{"compound": "KSbTe2(01-12) slab", "space_group": "R-3m, rhombohedral", "method": "r2SCAN meta-GGA", "γ_surf [J m-2]": 0.23}
{"compound": "In2MoO6(11-21) slab", "space_group": "P321, trigonal", "method": "r2SCAN+rVV10", "γ_surf [J m-2]": 1.11}
{"compound": "δ′-SrSiO3", "space_group": "P21/c", "method": "HSE06 hybrid DFT", "calculated electronic band gap [eV]": 6.51}
{"compound": "CuAu-I ordered InGaAs2", "space_group": "P-4m2, tetragonal", "method": "the study of doping limits (r2SCAN, against HSE06's band edges)", "n-type Fermi-level pinning position below the conduction band edge [eV]": -0.91, "VBM-referenced Fermi energy at the hole-doping limit [eV]": -0.66}
{"compound": "Li2Ga2GeS6", "space_group": "Fdd2, orthorhombic", "method": "r2SCAN meta-GGA", "shear modulus of elasticity [GPa]": 18, "Young's modulus [GPa]": 47}
{"compound": "Ti3Nb2Ga3", "space_group": "P6_3/mcm, hexagonal", "method": "r2SCAN meta-GGA", "density [g/cm³]": 6.61, "energy relative to the most stable decomposition products [meV/atom]": 63, "atomisation energy per atom [eV atom⁻¹]": 4.85, "DOS at the Fermi level [per eV per atom]": 0.32}
{"compound": "Au(211) slab", "method": "RPBE", "γ_surf [J m-2]": 0.61, "observed": "Au (Fm-3m): mean surface energy = 1.35 J/m²"}
{"compound": "Ba6ZrO8", "space_group": "Fm-3m", "system": "(100) surface", "method": "r2SCAN+rVV10", "remark": "from the mean of two faces 0.6 eV apart", "χ (semilocal DFT) [eV]": 0.87, "ionisation potential from a semi-local functional [eV]": 3.75}
{"compound": "Y3GaN", "space_group": "Pm-3m, cubic", "method": "r2SCAN+rVV10", "shear modulus of elasticity [GPa]": 73, "Young's modulus [GPa]": 175}
{"compound": "Sb4Se3S3", "space_group": "Pmc21", "method": "QSGW", "minimum vertical gap E_g,dir in qsGW [eV]": 1.82, "observed": "Sb4Se3S3 (alloy, Pnma): band gap = 1.33 eV (nanostructure, optical absorption)"}
{"compound": "Ag2CdSnTe2Se2", "space_group": "Fmm2, orthorhombic", "method": "r2SCAN+rVV10", "atomic volume [Å^3/atom]": 30.3}
{"compound": "Cu2HgGeTe2S2", "space_group": "Fmm2, orthorhombic", "method": "r2SCAN meta-GGA", "formation energy per atom [eV atom⁻¹]": -0.22}
{"compound": "Sr6YGa(BO3)6", "space_group": "R-3, rhombohedral", "method": "r2SCANh", "calculated minimum direct energy gap [eV]": 6.44, "density [g/cm³]": 4.42, "energy relative to the most stable decomposition products [meV/atom]": -15}
{"compound": "NiIr3O6", "space_group": "P2/m", "method": "r2SCAN meta-GGA", "largest atom-resolved magnetic moment [Bohr magnetons]": 1.57, "saturation magnetisation μ_0M_s [T]": 0.17, "magnitude of the spin polarisation P at the Fermi energy [%]": 50, "ferromagnetic stabilization energy relative to the lowest competing magnetic order [meV per magnetic atom]": 12}
{"compound": "Ti3Sn2O10", "space_group": "Cmm2", "method": "the study of doping limits (r2SCAN, against HSE06's band edges)", "n-type Fermi-level pinning position below the conduction band edge [eV]": -0.013, "VBM-referenced Fermi energy at the hole-doping limit [eV]": 1.51}
{"compound": "NaCl-type CdSe", "system": "start: HSE06", "method": "GW (G0W0@HSE06)", "calculated electronic band gap [eV]": 0.59, "observed": "CdSe (hexagonal): band gap = 1.75 eV (A valence band)"}
{"compound": "NiAs-type TiAs", "method": "DFT (PBEsol)", "atomic volume [Å^3/atom]": 17.1}
{"compound": "Sr2N", "space_group": "R-3m, rhombohedral", "system": "spin-unpolarized", "method": "r2SCAN meta-GGA", "formation energy per atom [eV atom⁻¹]": -0.68}
{"compound": "Ga8SbAs7(100) slab", "space_group": "F-43m, cubic", "method": "r2SCAN+rVV10", "γ_surf [J m-2]": 1.02}
{"compound": "Ba4Bi3MgO12(100) slab", "space_group": "Im-3m, cubic", "method": "r2SCAN meta-GGA", "γ_surf [J m-2]": 0.87}
{"compound": "Co3Ni8", "space_group": "C2/m", "system": "(113) surface", "method": "r2SCAN meta-GGA", "remark": "on (113), next to Co and Ni", "dissociative chemisorption energy of H2S with fragments on neighbouring sites at the r²SCAN level [eV]": -2.87}
{"compound": "In2SnBr6(10-14) slab", "space_group": "R3, rhombohedral", "method": "r2SCAN+rVV10", "γ_surf [J m-2]": 0.21}
{"compound": "ScSnH", "space_group": "Cmcm", "method": "HSE06 hybrid DFT", "calculated electronic band gap [eV]": 0.00}
{"compound": "HgCd3As2Br2", "space_group": "Pmma", "method": "r2SCAN meta-GGA", "calculated electronic band gap [eV]": 1.35}